Simulation summary

Q: What does r²SCAN+rVV10 give for CaInN [P63mc]?
A: The calculated Eg^dir is 1.68 eV.

In the lab, SrPbO3 (Pnma) shows a band gap of 1.76 eV (optical).
Task: estimate the hybrid DFT (HSE06) result for SrPbO3 [Cmcm, no. 63].
Answer: calculated Eg^dir 2.35 eV

Task: estimate the hybrid DFT (HSE06) result for LiBeSb [F-43m, no. 216].
Answer: calculated Eg^dir 2.62 eV

Task: estimate the hybrid DFT (HSE06) result for MnAl2Te4 [I-4, no. 82].
Answer: calculated Eg^dir 2.64 eV